First-principles data

lithium yttrium gallium telluride (Li2YGaTe4) (I-4) was studied in PET-OMat-S (machine-learned potential), where its minimum optical phonon frequency ω_min at the Γ point (imaginary modes negative) equals 39.40 cm⁻¹.

the Pt-Pd-Zn-Hg compound Pt8Pd2ZnHg (I4/mmm) (constrained to the Pt8Ni2ZnHg lattice) was studied in PBEsol, where its minimum optical phonon frequency ω_min at the Γ point (imaginary modes negative) equals 55.76 cm⁻¹.

Within r²SCAN, the Ti-Mo compound Ti5Mo (Cmmm) is found to have a minimum optical phonon frequency ω_min at the Γ point (imaginary modes negative) of 96.46 cm⁻¹.

platinum zinc fluoride (PtZnF4) (I-4) (constrained to the PdZnF4 lattice) was studied in PET-OMat-S (machine-learned potential), where its minimum optical phonon frequency ω_min at the Γ point (imaginary modes negative) equals 94.38 cm⁻¹.

Ca2ScNbO6 (Fm-3m) was studied in PBEsol, where its minimum optical phonon frequency ω_min at the Γ point (imaginary modes negative) equals -230.2 cm⁻¹, its average high-frequency dielectric constant equals 5.016, its zero-frequency electronic refractive index (directional average) equals 2.240 and its birefringence (ne − no) equals 0.000.

As measured, SiC (6H, P63mc) has a thermal conductivity of 4.9 W/(cm K) (single crystal, in the basal plane, 300 K, n-type, N impurity 1e17 per cm3, longitudinal heat flow). As measured, SiC (6H, P63mc) at ambient pressure has a thermal conductivity of 273 W/(m K) (single crystal, along c, 300 K, semi-insulating). As measured, SiC (α, P63mc) at ambient pressure has a thermal conductivity of 490 W/(m K) (300 K). 8H-SiC (P63mc) (at 2.5 GPa) was studied in PBEsol, where its minimum optical phonon frequency ω_min at the Γ point (imaginary modes negative) equals 109.8 cm⁻¹, its mean κ_lat (T = 300 K) equals 367.7 W/m·K, its lattice thermal conductivity κ⊥ (normal to c) at 300 K equals 414.4 W/m·K, its lattice thermal conductivity in the c direction at 300 K equals 274.3 W/m·K and its directionally averaged lattice thermal conductivity at 300 K without isotope scattering equals 418.6 W/m·K.

Within PET-OMat-S (machine-learned potential), the Li-Pd-Au compound LiPdAu6 (I4/mmm) is found to have a minimum optical phonon frequency ω_min at the Γ point (imaginary modes negative) of 52.47 cm⁻¹.

Within HSE06, iron copper sulfide (FeCuS) (P4/nmm) is found to have a minimum optical phonon frequency ω_min at the Γ point (imaginary modes negative) of 64.46 cm⁻¹.

cesium sodium osmium oxide (CsNaOsO4) (I-4) was studied in PBEsol, where its minimum optical phonon frequency ω_min at the Γ point (imaginary modes negative) equals 69.67 cm⁻¹.

V2CSe2 (R-3m) was studied in rVV10, where its minimum optical phonon frequency ω_min at the Γ point (imaginary modes negative) equals 102.1 cm⁻¹.

titanium tantalum oxide (TiTaO4) (I41md) was studied in PBEsol, where its minimum optical phonon frequency ω_min at the Γ point (imaginary modes negative) equals 82.73 cm⁻¹.

Within HSE06, La2AsSe (P4/mmm) is found to have a minimum optical phonon frequency ω_min at the Γ point (imaginary modes negative) of 77.45 cm⁻¹.

Within r²SCAN, tungsten aluminum carbide (W2AlC) (P63/mmc) (-2.25% (10-10) biaxial strain) is found to have a minimum optical phonon frequency ω_min at the Γ point (imaginary modes negative) of 61.49 cm⁻¹.

Within SevenNet-l3i5 (machine-learned potential), cadmium hafnium arsenide (CdHfAs2) (R-3m) is found to have a minimum optical phonon frequency ω_min at the Γ point (imaginary modes negative) of 43.39 cm⁻¹.

Within PBEsol, ZnScAlSe3Te (P1) (constrained to the ZnGaAlSe3Te lattice) is found to have a minimum optical phonon frequency ω_min at the Γ point (imaginary modes negative) of 55.50 cm⁻¹, an average high-frequency dielectric constant of 8.063 and a zero-frequency electronic refractive index (directional average) of 2.840.

yttrium scandium carbide (YScC) (P2/m) (+2.4% uniaxial deformation along [010], cell otherwise fixed) was studied in HSE06, where its minimum optical phonon frequency ω_min at the Γ point (imaginary modes negative) equals 116.7 cm⁻¹.

indium aluminum nitride (InAl2N3) (P3m1) (+0.75% (10-10) biaxial strain) was studied in r²SCAN, where its minimum optical phonon frequency ω_min at the Γ point (imaginary modes negative) equals 62.60 cm⁻¹, its average high-frequency dielectric constant equals 5.177 and its zero-frequency electronic refractive index (directional average) equals 2.275.

AgZn2InO4 (I-42m) was studied in PET-MAD-S 1.6 (machine-learned potential), where its minimum optical phonon frequency ω_min at the Γ point (imaginary modes negative) equals 52.09 cm⁻¹.

cobalt silicide (Co2Si) (Fm-3m) was studied in HSE06 (remark: doubtful: the result may have an error that comes from the set-up or the analysis), where its minimum optical phonon frequency ω_min at the Γ point (imaginary modes negative) equals -368.3 cm⁻¹.

Within r²SCAN, the Rh-Ni compound Rh2Ni3 (Immm) (-1% (100) biaxial strain) is found to have a minimum optical phonon frequency ω_min at the Γ point (imaginary modes negative) of 108.3 cm⁻¹.

In the lab, BaTiO3 (P4mm) shows a refractive index of 2.368 (at 589.3 nm, 298 K, constant from 20 to 105 C). In the lab, BaTiO3 (tetragonal perovskite, P4mm) shows an electronic permittivity of 5.3 (single crystal, ellipsometry). In the lab, BaTiO3 (tetragonal, P4mm) shows a size of the birefringence of 0.055 (single crystal, 298 K, negative, n_c - n_a = -0.055). BaTiO3 (R-3) was studied in r2SCAN+D3(BJ)-ATM, where its minimum optical phonon frequency ω_min at the Γ point (imaginary modes negative) equals 112.0 cm⁻¹, its average high-frequency dielectric constant equals 4.538, its zero-frequency electronic refractive index (directional average) equals 2.130 and its birefringence (ne − no) equals -0.141.

Within PBEsol, MgZn2Se2Te (Imm2) is found to have a minimum optical phonon frequency ω_min at the Γ point (imaginary modes negative) of 51.35 cm⁻¹, a mean κ_lat (T = 300 K) of 8.469 W/m·K and a directionally averaged lattice thermal conductivity at 300 K without isotope scattering of 8.788 W/m·K.

Within rVV10, Ga2TeSe (P-6m2) (+2.4% uniaxial deformation along [11-20], cell otherwise fixed) is found to have a minimum optical phonon frequency ω_min at the Γ point (imaginary modes negative) of 17.88 cm⁻¹.

CuAgB2S2Se2 (C2) was studied in PBEsol, where its minimum optical phonon frequency ω_min at the Γ point (imaginary modes negative) equals 37.11 cm⁻¹, its average high-frequency dielectric constant equals 9.260 and its zero-frequency electronic refractive index (directional average) equals 3.043.

Within AM05, the Ti-Rh compound Ti2Rh (I4/mmm) is found to have a minimum optical phonon frequency ω_min at the Γ point (imaginary modes negative) of 179.3 cm⁻¹.

the Mn-Fe-Al compound MnFe2Al3 (P4/mmm) (12 GPa) was studied in PBEsol, where its minimum optical phonon frequency ω_min at the Γ point (imaginary modes negative) equals 189.6 cm⁻¹.

Within HISS, the Mn-Ag-Zn-In compound MnAgZnIn (P4mm) is found to have a minimum optical phonon frequency ω_min at the Γ point (imaginary modes negative) of 78.29 cm⁻¹.

BaCaGa4O8 (Imm2) (at 15 GPa) was studied in r²SCAN, where its minimum optical phonon frequency ω_min at the Γ point (imaginary modes negative) equals 110.5 cm⁻¹, its average high-frequency dielectric constant equals 3.412 and its zero-frequency electronic refractive index (directional average) equals 1.847.

Sn2P2Te5 (P-3m1) (constrained to the Ge2P2Te5 lattice) was studied in BEEF-vdW, where its minimum optical phonon frequency ω_min at the Γ point (imaginary modes negative) equals -74.94 cm⁻¹.

Within PBEsol, In3P2As (Pmm2) is found to have a minimum optical phonon frequency ω_min at the Γ point (imaginary modes negative) of 42.49 cm⁻¹, a mean κ_lat (T = 300 K) of 29.99 W/m·K and a directionally averaged lattice thermal conductivity at 300 K without isotope scattering of 30.09 W/m·K.

the Ca-Zn compound Ca3Zn (Pm-3m) (constrained to the Ca3Mg lattice) was studied in HSE06 (remark: doubtful), where its minimum optical phonon frequency ω_min at the Γ point (imaginary modes negative) equals 27.82 cm⁻¹.

Within r²SCAN, MoCr8 (I4/mmm) is found to have a minimum optical phonon frequency ω_min at the Γ point (imaginary modes negative) of 165.4 cm⁻¹.